DFT results

When SrCuMnGe2 in I-4m2 is calculated with r²SCAN, the calculated electronic band gap is 0.00 eV.
When scheelite-type NaReO$_{4}$ is calculated with LDA, the calculated electronic band gap is 3.52 eV.
We ran HSE on MgZrPdZn in F$\bar{4}$3m and found that its calculated electronic band gap is 0.00 eV.
We ran r2SCAN+rVV10 on an isolated sheet of SiSbTe3 in R-3, #148 (1 ML) and found that its calculated electronic band gap is 1.33 eV. Experiment gives bulk SiSbTe3 (R-3) a band gap of 0.6 eV (powder, optical absorption edge).
When a (11$\bar{2}$0)-oriented ScMoC$_{2}$ surface in P6$_{3}$/mmc (4.7 Å film) is calculated with HSE, the calculated electronic band gap is 0.00 eV.
We ran SCAN on the beryllium silver tin telluride BeAg2SnTe4 in I-4 and found that its calculated electronic band gap is 0.64 eV.
We ran evGW0@PBEsol on Ir$_{4}$Bi$_{3}$AsS$_{4}$ in R3 and found that its calculated electronic band gap is 1.35 eV.
We ran TASK on a (10$\bar{1}$0)-oriented Hf$_{2}$ZrC$_{2}$N surface in P$\bar{3}$m1 (8.4 Å film) and found that its calculated electronic band gap is 0.00 eV.
We ran r²SCAN on Ta$_{5}$Ge in Cmmm and found that its calculated electronic band gap is 0.00 eV.
We ran GGA-PBEsol on a (100)-oriented Pd$_{5}$Ni$_{7}$ surface in C2/m (11.7 Å film) and found that its calculated electronic band gap is 0.00 eV.
When ordered Ba$_{0.5}$Ca$_{0.5}$MgPH in Imma is calculated with HSE03, the calculated electronic band gap is 1.89 eV.
We ran HSE on the (100) surface of NaCdPS4 in I-4 (12.8 Å film) and found that its calculated electronic band gap is 3.65 eV.
When RuCo$_{2}$Ni in P$\bar{6}$m2 is calculated with HSE, the calculated electronic band gap is 0.00 eV.
When LaLu$_{7}$Si$_{8}$O$_{28}$ in P1 is calculated with HSE, the calculated electronic band gap is 6.85 eV.
We ran HSE on a (11$\bar{2}$0)-oriented BaSrMgPd surface in R3m (4.6 Å film) and found that its calculated electronic band gap is 0.00 eV.
When the (001) surface of LiAlSi2O6 in C2/c (4.9 Å film) is calculated with HSE, the calculated electronic band gap is 4.51 eV.
When the (101) surface of Ti5ZnSb2 in I4/mcm (4.6 Å film) is calculated with r2SCAN+SOC, the calculated electronic band gap is 0.00 eV.
We ran optB88-vdW on the (111) surface of Cs2WBr6 in Fm-3m (12.2 Å film) and found that its calculated electronic band gap is 0.00 eV.
When a (001)-oriented ordered PbS$_{0.5}$Te$_{0.5}$ surface in C2/m (21.5 Å film) is calculated with GGA-PBEsol, the calculated electronic band gap is 0.40 eV.
We ran optPBE-vdW on a free-standing 2D crystal of LuHCl in R$\bar{3}$m (3 layers) and found that its calculated electronic band gap is 0.00 eV.
We ran LDA on CaSnCd2O4 in Pmm2 and found that its calculated electronic band gap is 1.01 eV.
We ran HSEsol on the (010) surface of Al5As3Sb2 in Cm (8.3 Å film) and found that its calculated electronic band gap is 1.54 eV.
When the (101) surface of Ti2Co2Pd in P4/mbm (9.3 Å film) is calculated with HSE12s, the calculated electronic band gap is 0.00 eV.
We ran MS0 on a (100)-oriented TiVAs surface in P4/nmm (8.9 Å film) and found that its calculated electronic band gap is 0.00 eV.